WCrPd6 (Pmm2) | r2SCAN meta-GGA | crystallographic density D_x: 12.28 g/cm³ | average nearest-neighbor distance ⟨d_NN⟩: 2.717 angstrom | unit-cell parameter a: 4.483 angstrom | unit-cell edge length b: 5.492 angstrom | c: 4.801 angstrom | mean distance d_avg of the 12 nearest atoms from the Pd site: 2.756 angstrom
FeSeO (P21/c), at 10 GPa | DFT (PBEsol) | cell volume per atom: 11.1 Å³ per atom
K2Ag3Br5 (C2/m) | WC | calculated lowest direct band-gap energy E_dir: 2.077 eV
ZrV₂N (zirconium vanadium nitride) (Cmmm, No. 65) | PBEsol+DMFT | largest lasting magnetic moment of any d shell in the paramagnetic regime: 0.263 μ_B | largest instantaneous d-shell magnetic moment: 1.839 μ_B | quasiparticle mass renormalization: 1.276
YFeSi (yttrium iron silicide) (Pnma, No. 62) | OFR2 | D(E) averaged from about 0.4 eV below to about 0.4 eV above E_F: 1.050 states/eV per atom
Lu2NbVO8 (C2), at 1.5 GPa | DFT (PBEsol) | cell volume per atom: 11.4 Å³ per atom
Li₂TlGaSe₄ (lithium thallium gallium selenide) (Aem2, No. 39) | DFT (PBEsol) | cell volume per atom: 25.0 Å³ per atom
Ta₂NbB₆ (tantalum niobium boride) (R3̄m, No. 166) | DFT (PBEsol) | cell volume per atom: 9.1 Å³ per atom
Ca₄SSb₂ (I4̄2d, No. 122), under biaxial strain of +1% in the (001) plane | DFT (PBEsol) | cell volume per atom: 27.8 Å³ per atom
PbS (P63mc), +2% biaxial strain in the (0001) plane, other dimensions held | rev-vdW-DF2 | calculated lowest direct band-gap energy E_dir: 0.208 eV [experimental value: unstrained PbS (rocksalt, Fm-3m): smallest direct gap 0.41 eV (300 K)]
CsSbTe₂ (R3m, No. 160) | r2SCAN meta-GGA | formation energy from the elements: -0.61 eV/atom
Ti4IrNi3 (R-3m) | DFT (PBEsol) | calculated bandgap: 0.00 eV
BN (F4̄3m, No. 216) | HSE06 hybrid DFT | unit-cell parameter a: 3.598 angstrom | crystallographic density D_x: 3.539 g/cm³ | average nearest-neighbor distance ⟨d_NN⟩: 1.558 angstrom | shortest N–neighbor distance in the first coordination shell: 1.558 angstrom | largest N–ligand distance in the first coordination shell: 1.558 angstrom [experimental value: a = 3.615 Å (cubic (fcc)), density 3.49 g/cm³ (cubic, polycrystal, compact pressed at 2440 C, no residual graphitic BN, water immersion)]
TiV2Ge2 (P4/mbm) | PET-MAD-S 1.6 (machine-learned potential) (remark: without LO-TO splitting) | highest-frequency Γ mode without LO–TO splitting: 340 1/cm
MoGa (Pm-3m) | PBEsol+DMFT | largest lasting magnetic moment of any d shell in the paramagnetic regime: 0.247 μ_B | largest instantaneous d-shell magnetic moment: 1.822 μ_B | quasiparticle mass renormalization: 1.199
Pb₂Sn₂HgS₅ (lead tin mercury sulfide) (Cm, No. 8), Cm-ordered, unlike-pair fraction 38% | DFT-LDA (remark: doubtful: it includes the strain energy of another functional's geometry) | E_rel (reference: Cm ordering, 14% unlike pairs): 0.425 meV per atom
Nb₄Au₃ intermetallic (P6/mmm, No. 191) | HSE06 hybrid DFT | c33: 321.2 GPa | c44: 77.34 GPa | Voigt-Reuss-Hill Poisson ratio ν_VRH: 0.346 | polycrystalline P-wave velocity: 4.646 km/s | transverse acoustic velocity v_T in polycrystalline form: 2.256 km/s | Debye temperature derived from elastic moduli: 289.4 K
MgCdHg2Te4 (P4mm) | HSE06 hybrid DFT | calculated bandgap: 0.00 eV
Ca₄PdSe₆ (calcium palladium selenide) (R3̄c, No. 167) | DFT (PBEsol) | cell volume per atom: 23.8 Å³ per atom
Sr₃Bi₂O₈ (strontium bismuth oxide) (R3̄m, No. 166) | MACE-MPA-0 (machine-learned potential) | cell volume per atom: 17.9 Å³ per atom
TaFe₂B₄ (tantalum iron boride) (Immm, No. 71) | WC | calculated bandgap: 0.00 eV
tetragonal PdS, +1.2% uniaxial strain parallel to [100] | SevenNet-l3i5 (machine-learned potential) | cell volume per atom: 17.8 Å³ per atom [experimental value: unstrained PdS (P42/m): volume 17.08 Å³/atom (diffraction)]
Y₆Al₃O₂ (yttrium aluminum oxide) (I4/mmm, No. 139) | SevenNet-l3i5 (machine-learned potential) | c44: 9.79 GPa | Voigt-Reuss-Hill Poisson ratio ν_VRH: 0.376 | polycrystalline P-wave velocity: 4.956 km/s | transverse acoustic velocity v_T in polycrystalline form: 2.212 km/s | Debye temperature derived from elastic moduli: 258.6 K
Rb2CaBr4 (I4/mmm) | HSE06 hybrid DFT | cell volume per atom: 40.0 Å³ per atom
COTe (R3m, No. 160), -1% uniaxial strain parallel to [112̄0] | TASK (remark: doubtful) | directional harmonic mean hole mass ⟨1/m_h*⟩⁻¹: 2.058 m₀
Y₆PdIn₂ intermetallic (P6̄2m, No. 189) | mTASK | D(E) averaged from about 0.2 eV below to about 0.2 eV above E_F: 1.020 states/eV per atom
GeSi₂Sn (P2/m, No. 10), (010) in-plane biaxial strain of +1.5%, no out-of-plane cell relaxation | WC | calculated bandgap: 0.00 eV
Cd₄P₂RbSb (R3̄m, No. 166) | PET-OMat-S (machine-learned potential) | c44: 12.92 GPa | Voigt-Reuss-Hill Poisson ratio ν_VRH: 0.282 | polycrystalline P-wave velocity: 3.249 km/s | transverse acoustic velocity v_T in polycrystalline form: 1.790 km/s | Debye temperature derived from elastic moduli: 194.5 K
S₅SeSn₈Te₂ (P2/m, No. 10) | MACE-MPA-0 (machine-learned potential) | cell volume per atom: 27.4 Å³ per atom
LaCuAuSn₂ intermetallic (I4̄m2, No. 119) | HSE06 hybrid DFT | cell volume per atom: 23.2 Å³ per atom
Ti₆RuRh intermetallic (I4/mmm, No. 139) | MS-PBEl | cell volume per atom: 15.9 Å³ per atom
Ca₂CoNi₃ intermetallic (C2/m, No. 12), in the unit cell of Ca₂CoPt₃ | DFT (PBEsol) | average nearest-neighbor distance ⟨d_NN⟩: 2.715 angstrom | mean distance d_avg of the 12 nearest atoms from the Ni site: 2.871 angstrom